Computed values

compound	space group	case	observed	theory	result
Bi2PtO2Br4	P21/m	-	-	r2SCAN+rVV10	atomic volume 23 Å³/atom
Ca₅Ir₂N₆	#139	-	-	PBE	net magnetization 0.0 μB per atom
La₄O₄(SO₄)S	#5	-	-	r²SCAN	net magnetization 0.0 μB per atom
Fe(OH)Br	#12	-	-	r2SCAN+rVV10	maximum local moment m_max 3.36 Bohr magnetons; saturation magnetic polarisation Js 0.00 T; energy of the lowest non-ferromagnetic order relative to the ferromagnetic state -8 meV per magnetic atom
PaN₂	#15	-	-	r²SCAN	net magnetization 0.3 μB per atom
Hf2Ti3Ni2Os3	Immm	-	-	r²SCAN	ΔEf -0.7 eV atom⁻¹
D022 VPd3	I4/mmm	double counting: fixed, kelvin: 600	-	PBEsol+DMFT at 600 K with a fixed double counting, paramagnetic	paramagnetic DMFT band gap 0.0 eV; m*/m_DFT from DMFT 1.7; Sommerfeld parameter γ per f.u. in dynamical mean-field theory (DMFT) 14.3 mJ/(mol K²); maximum persistent local magnetic moment along one axis in the paramagnetic state (DMFT) 0.9 Bohr magnetons; largest unscreened (instantaneous) local moment along one axis within DMFT 2.15 Bohr magnetons
KEuCu2Te4	P4mm	-	-	r2SCAN+rVV10	atomic volume 27 Å³/atom
YBi₂O₄Cl	#123	-	optical gap 2.5 eV (from a Tauc plot that assumes an indirect gap, at an unstated temperature, by diffuse reflectance, on a powder)	HSE06	theoretical E_gap 2.4 eV
KMn₅O₁₀	#14	-	-	r2SCAN+U	atomic volume 15 Å³/atom
Na₂HgS₂	#12	-	-	r2SCAN+rVV10	atomic volume 24 Å³/atom
Mn₂WF₇	#12	-	-	PBE	μ_0M (PBE) 0.00 T
LiTiSi₂O₆ clinopyroxene	#15	-	-	r²SCAN	net magnetization 0.1 μB per atom
ThRh2Be2	I4/mmm	-	-	PBE	ΔEf -0.7 eV atom⁻¹
NaPbTiRuO₆	#8	-	-	r2SCAN+rVV10	net magnetization 0.0 μB per atom
Y₃ScO₆	#148	-	-	diffusion Monte Carlo on cohesion (with LDA's fixed nodes, against r2SCAN)	DMC correction to the cohesive energy -0.04 eV atom⁻¹